Calculated properties

1. orthorhombic ZnInGa2As3Te [#31]: DFT-HSE06 calculated direct band gap 0.99 eV, calculated E_gap with SO coupling 0.87 eV
2. Ca2SiSe4 [Pnma]: HSEsol calculated direct band gap 3.41 eV, theoretical density 3.63 g/cm3, energy above the convex hull of competing phases 6 meV per atom
3. cubic double perovskite Ba2ZnWO6: DFT-HSE06 calculated direct band gap 4.64 eV, calculated E_gap with SO coupling 4.55 eV, theoretical density 7.68 g/cm3, energy above the convex hull of competing phases -4 meV per atom
4. hexagonal Cd(OH)Cl [#186]: DFT-HSE06 calculated direct band gap 4.06 eV
5. delafossite CuScO2 [R-3m]: HSEsol calculated direct band gap 3.61 eV, theoretical density 4.68 g/cm3, energy above the convex hull of competing phases -7 meV per atom; vs measured: optical gap 3.88 eV (3-layer polytype, powder, UV-vis absorption spectra)
6. orthorhombic ZnTaNbO6 [#60]: DFT-HSE06 calculated direct band gap 4.47 eV
7. hexagonal PmAlO3 [#194]: DFT-HSE06 (remark: 4f levels left out) calculated direct band gap 5.29 eV
8. rhombohedral Na2Cd2S3 [#166]: HSE06+D3 calculated direct band gap 2.57 eV, theoretical density 4.41 g/cm3